Calculated properties

- rubidium yttrium cadmium nitride RbYCdN2 in P222, No. 16: PBEsol density ρ 4.375 g/cm³, mean nearest-neighbour distance 2.468 Å
- Zn2SiMoO7 in Cm: PBEsol density ρ 4.595 g/cm³, mean nearest-neighbour distance 1.754 Å, unit-cell parameter a 6.377 Å, b-axis lattice constant 8.493 Å, lattice parameter c 5.007 Å, conventional unit-cell parameter β 102.1 degrees
- tungsten platinum rhenium sulfide W2PtReS8 in P3m1, No. 156: rVV10 density ρ 7.353 g/cm³, mean nearest-neighbour distance 2.446 Å, unit-cell parameter a 3.275 Å, lattice parameter c 24.45 Å, average distance from the Pt site to its 6 nearest neighbors 2.459 Å
- TiNbCAl in R3m, No. 160: PBEsol density ρ 5.316 g/cm³, mean nearest-neighbour distance 2.307 Å, unit-cell parameter a 3.045 Å, lattice parameter c 20.98 Å, average distance from the Al site to its 12 nearest neighbors 2.969 Å
- InB3N4 in Imm2, No. 44: PBE+D3(BJ) density ρ 3.699 g/cm³, mean nearest-neighbour distance 1.526 Å, unit-cell parameter a 2.688 Å, b-axis lattice constant 13.28 Å, lattice parameter c 5.113 Å, average distance from the In site to its 3 nearest neighbors 1.885 Å
- K2SnCSiO7 in P21/m, No. 11: PBEsol density ρ 3.114 g/cm³, mean nearest-neighbour distance 1.704 Å, unit-cell parameter a 5.560 Å, b-axis lattice constant 6.770 Å, lattice parameter c 9.891 Å, conventional unit-cell parameter β 91.25 degrees
- fluorite-type PtGa2: PBE density ρ 10.23 g/cm³, mean nearest-neighbour distance 2.603 Å, unit-cell parameter a 6.011 Å, average distance from the Ga site to its 4 nearest neighbors 2.603 Å; vs experimental value: a = 5.92 Å (fluorite, 298 K)
- ordered Ga0.5Al0.5Sb in P-4m2, No. 115: PBEsol density ρ 4.877 g/cm³, mean nearest-neighbour distance 2.657 Å, unit-cell parameter a 4.349 Å, lattice parameter c 6.124 Å, average distance from the Ga site to its 4 nearest neighbors 2.654 Å
- CsRbGe2Br6 in P4/mmm, No. 123: PBE density ρ 3.987 g/cm³, mean nearest-neighbour distance 3.024 Å, unit-cell parameter a 5.600 Å, lattice parameter c 22.40 Å, average distance from the Ge site to its 6 nearest neighbors 2.800 Å
- B1 yttrium nitride, -0.8% (001) biaxial strain: r2SCAN density ρ 5.893 g/cm³, mean nearest-neighbour distance 2.429 Å, minimum first-shell distance around N 2.429 Å, longest N bond length in the first coordination shell 2.458 Å, lattice strain Δd/d0 of the (001) planes 0.421 %; vs experimental value: unstrained YN (Fm-3m): density = 5.89 g/cm³ (X-ray density)
- InSbTe3 in Amm2, No. 38: LDA density ρ 6.512 g/cm³, mean nearest-neighbour distance 2.837 Å, unit-cell parameter a 7.672 Å, b-axis lattice constant 11.35 Å, lattice parameter c 7.255 Å, average distance from the In site to its 6 nearest neighbors 3.079 Å
- AgAlO2 in P63/mmc: PBEsol density ρ 6.324 g/cm³, mean nearest-neighbour distance 1.962 Å, unit-cell parameter a 2.882 Å, lattice parameter c 12.18 Å, average distance from the Ag site to its 2 nearest neighbors 2.088 Å; vs experimental value: a = 2.896, c = 12.219 Å (diffraction)